Simulation summary

When TiMo3S6Te2 (P3m1) (+0.8% biaxial strain in the (0001) plane) is calculated with r²SCAN+D3(BJ), the volume is 20 Å³/atom.
We ran AM05 on Ba2SnOS3 (Immm) and found that its volume is 24 Å³/atom.
When CsMg3ZnPAs2 (Pmm2) is calculated with GGA-PBEsol, the volume is 25 Å³/atom.
When C12H12S4 (P21/c) at ambient pressure is measured, the volume is 10.66 Å³/atom (296 K, diffraction). We ran DFT-LDA on C12H12S4 (P21/c) (under 4 GPa pressure) and found that its volume is 8 Å³/atom.
We ran PET-OMAD-S (machine-learned potential) on SnPbMg2Se2Te2 (P3m1) (biaxially strained by -3% in the (0001) plane) and found that its volume is 30 Å³/atom.
We ran PET-OMat-S (machine-learned potential) on TiCoRhSi (Cmmm) (biaxially strained by -1% in the (001) plane) and found that its volume is 13 Å³/atom.
We ran rVV10 on MoW3S7Te (P3m1) and found that its volume is 19 Å³/atom.
We ran GGA-PBEsol on Sc4PAsSb2 (P2/m) and found that its volume is 22 Å³/atom.
We ran PET-OMAD-S (machine-learned potential) on MgZn3Hg2Te6 (C2) (biaxially strained by -0.8% in the (001) plane) and found that its volume is 31 Å³/atom.
We ran WC on zinc silicon nitride (ZnSiN2) (R-3m) and found that its volume is 12 Å³/atom.
We ran SevenNet-0 (machine-learned potential) on ordered Ga0.25Al0.75P (P-43m) and found that its volume is 21 Å³/atom.
We ran r²SCAN on B7N4P3 (I-4m2) (+2% uniaxial strain parallel to [100]) and found that its volume is 8 Å³/atom.
When indium(III) hydride (InH3) (R-3c) (under 10 GPa pressure) is calculated with GGA-PBEsol, the volume is 9 Å³/atom.
When CeAsSb (P4/nmm) is calculated with HSE12s+SOC, the volume is 25 Å³/atom.
When LaGaN2 (P3121) is calculated with HSE, the volume is 15 Å³/atom.
When MgHg3Se3Te (P3m1) is calculated with LAK, the volume is 32 Å³/atom.